DFT results

formula	symmetry	case	method	remark	highest Γ-point phonon frequency [cm^-1]	lab value
Mg6SiO8	Fm-3m	-	PBEsol	without LO-TO splitting	646	-
ZrSn2S4Se2	P3m1	pressurized to 4 GPa	rVV10	without LO-TO splitting	337	-
CuCo5	P-62m	-	EAM (force field)	without LO-TO splitting	314	-
rocksalt indium(III) arsenide	Fm-3m	uniaxial [110] strain of -1.5%	HSE06	without LO-TO splitting	119	unstrained InAs (F-43m): highest zone-centre phonon = 216.3 cm⁻¹ (Raman line scan)
Ca2AsPS6	R3	-	HSE06+D3(BJ)	without LO-TO splitting	594	-
ScCoIr2B2	Cccm	(010) in-plane biaxial strain of -2%	PBEsol	without LO-TO splitting	871	-
V5Pt	Cmmm	in the Ta5Pt lattice	PBEsol	without LO-TO splitting	183	-
Sc3Zr	Pm-3m	-	SOGGA	without LO-TO splitting	210	-
BeMgCd2Te4	P-42m	-	r2SCAN	without LO-TO splitting	389	-
Na3TeO3F3	R3	pressurized to 6 GPa	HSE06	without LO-TO splitting	842	-
BeCd3TeS3	R3m	-	PBEsol	without LO-TO splitting	464	-
K2CdSnS4	C2	+1.6% uniaxial strain along [010]	PBEsol	without LO-TO splitting	345	-
La2InSi2	Immm	-	PBEsol	without LO-TO splitting	373	-
half-Heusler MgCuSb	F-43m	in the MgRhSb lattice	HSE06	without LO-TO splitting	211	-
Ni2SiO4	Fd-3m	-	rigid-ion Morse (force field)	without LO-TO splitting	892	highest zone-centre phonon = 848 cm⁻¹ (Raman)
YZrIn2	Fm-3m	-	HSE06	without LO-TO splitting	161	-
SiGe	Fmmm	pressurized to 3 GPa	PET-OMAD-S (machine-learned potential)	without LO-TO splitting	511	Si0.5Ge0.5 (diamond-type random alloy, Fd-3m): highest zone-centre phonon = 490 cm⁻¹ (film, 300 K, Raman scattering)
Mg2CoZn2Hg	C2/m	on the lattice of Mg2CoZn2Cu	r2SCAN	without LO-TO splitting	362	-
Nb2Pd	P4/nmm	pressurized to 2 GPa	HSE12s	without LO-TO splitting	262	-
MgMnO3	R-3	-	r2SCAN	not the ground state; without LO-TO splitting	697	-
MgHg4S4Se	R3m	-	r2SCAN	without LO-TO splitting	355	-
Ba2ScO3	Immm	uniaxial [001] strain of +0.75%	HSE06	without LO-TO splitting	455	-
ScZr2MgN	P4/mmm	-	HSE06	without LO-TO splitting	527	-
CuAgB2S2Se2	C2	-	PBEsol	without LO-TO splitting	642	-
MgCd3S4	P3m1	uniaxial [0001] strain of +3%	PBEsol	without LO-TO splitting	349	-
magnesium telluride (MgTe)	F-43m	(001) in-plane biaxial strain of +2.4%	PBEsol	without LO-TO splitting	237	unstrained MgTe (phase not stated): zone-centre TO phonon = 235 cm⁻¹ (300 K, Raman spectroscopy)
HgZn2S2Se	Imm2	-	Stillinger-Weber (force field)	without LO-TO splitting	446	-
BaCaCuIn	R3m	-	PET-OMat-S (machine-learned potential)	without LO-TO splitting	161	-
AuMnS2	R-3m	in the AuCoS2 lattice	SevenNet-l3i5 (machine-learned potential)	without LO-TO splitting	499	-
Ba2NiSbO6	Fm-3m	-	PBEsol	without LO-TO splitting	617	-
Zr2AgAuZn2	P-6m2	pressurized to 5 GPa	PBEsol	without LO-TO splitting	245	-
Zr2Ti2GeSi	P4mm	(001) plane strained biaxially by +2%, remaining dimensions unchanged	HSE06	without LO-TO splitting	332	-